Calculated properties

Ag, thin film exposing the (0001) face, about 14 Å thick, with Cu for the outermost Ag | vdW-DF-C09 | calculated bandgap energy 0.00 eV
tetragonal LaSbTe (100) surface (space group P4/nmm), 4.4 Å film | PBEsol (remark: doubtful: the gap is so narrow that the bands may be crossed or inverted) | calculated bandgap energy 0.09 eV
rhombohedral BePdF6 (11-20) surface (space group R-3), 12.0 Å film | LDA (remark: doubtful: the gap is so narrow that the bands may be crossed or inverted) | calculated bandgap energy 0.13 eV
Ti4CN (space group C2/m), (100) surface, 8.9 Å film | LDA | calculated bandgap energy 0.00 eV
orthorhombic ordered Ge0.5Sn0.5O2 (010) surface (space group Cmmm), 9.8 Å film | HSE06@PBE | calculated bandgap energy 2.43 eV
orthorhombic ZnSiN2 (space group Pna21), (100) surface, 13.2 Å film | HSE06@PBE | calculated bandgap energy 3.40 eV
1T-IrTe2 | optB88-vdW | calculated bandgap energy 0.00 eV [experiment: IrTe2 (C2/m): band gap = 0 eV (a metal, no gap)]
alpha-quartz SiO2 | HSEsol | calculated bandgap energy 7.49 eV [experiment: band gap = 9.3 eV (quartz, single crystal, 298 K, indirect)]
SnSi2Ge3 (space group Imm2) | HSE06@PBE | calculated bandgap energy 0.80 eV
rhombohedral ordered Na0.5Li0.5TaO3 (space group R3) | GW (G0W0 from PBE) | calculated bandgap energy 4.80 eV
NiTeSe (space group P3m1), (11-20) surface, 9.3 Å film | LDA | calculated bandgap energy 0.00 eV
tetragonal ordered Sn0.5Ge2.5N4 (space group I-4) | HSE06@PBE | calculated bandgap energy 2.71 eV
rock-salt CsF (space group Fm-3m), (110) surface, 10.5 Å film | PBEsol | calculated bandgap energy 4.39 eV [experiment: bulk CsF (rocksalt, Fm-3m): band gap = 9.9 eV]
ZrSiC2 (space group P63mc), (11-20) surface, 8.3 Å film | HSE06 | calculated bandgap energy 1.70 eV
GaAl2P3, thin film exposing the (010) face, about 12 Å thick ({110} on the underlying cubic axes), with Sb for the outermost P | HSE06@PBE | calculated bandgap energy 0.67 eV
alpha-GeSe, 2D slab, 1 layer | HSE06@PBE | calculated bandgap energy 1.60 eV [experiment: GeSe (Pnma): band gap = 1.26 eV (nanostructure, 4 layers, diffuse reflectance)]